Q: What does MACE-MPA-0 (machine-learned potential) give for K₂Y₂S₃O in Pm?
A: The polycrystalline shear wave velocity is 2.872 km s⁻¹ and the elastic Debye temperature θ_D is 327.3 K.

Task: estimate the DFT (LDA) result for a free-standing 2D crystal of HfZrSe₄ in C2/m (1 layer).
Answer: calculated direct gap E_g,dir 0.385 eV

Task: estimate the LAK result for the (10-11) surface of trigonal Te in P3221 (14.8 Å film) (remark: doubtful: it includes the strain energy of another functional's geometry).
Answer: surface formation energy 0.20 J/m2

Task: estimate the PET-OMat-S (machine-learned potential) result for Hf₃ZrPt₄Ge₄ in P4̄3m.
Answer: cell volume per atom 19.7 Å³/atom

Q: What does r2SCAN+SOC give for the (100) surface of TaMo2 in Fmmm (7.9 Å film)?
A: The WF is 3.92 eV.

Q: What does MACE-MPA-0 (machine-learned potential) give for the L12 Fe₃Pt(111) surface in Pm3̄m (4.3 Å film)?
A: The surface formation energy is 1.79 J/m2.

Q: What does SCAN give for the Ge₂SiC₃(010) surface in Cm (8.0 Å film)?
A: The WF is 4.73 eV.

Q: What does DFT (LDA) give for neutral Mo_{Se} (next to 2 Mo and 1 Ti) in TiMo₃S₄Se₄ in Pmm2 (24-atom cell, from the pure elements) (remark: doubtful: it includes the strain energy of another functional's geometry)?
A: The defect formation energy is 3.42 eV.

Q: What does HSE06@PBE give for a free-standing 2D crystal of SrBiS₂F in P4/nmm (2 layers) (remark: doubtful: the k-points may have missed a band edge, or a crossing of bands)?
A: The calculated direct gap E_g,dir is 1.122 eV.
In experiments on SrBiS2F (P4/nmm), the optical gap is 1.07 eV (at an unstated temperature, by optical absorption, on a powder).

Q: What does rVV10 give for a free-standing 2D crystal of SnSb₂Te₄ in R3̄m (2 layers)?
A: The E_vac − E_CBM is 4.55 eV.

Q: What does DFT-PBE give for tetrataenite (FeNi)?
A: The net spin moment is 1.58 μB per atom.
Measurements on Fe0.5Ni0.5 (alloy, Fm-3m) find a saturation moment per atom of 1.69 μB (experimental value quoted from Swartzendruber et al.).

Q: What does hybrid DFT (HSE06) give for the (110) surface of Pb4CdTe5 in I4/m (7.1 Å film)?
A: The calculated band gap is 1.46 eV.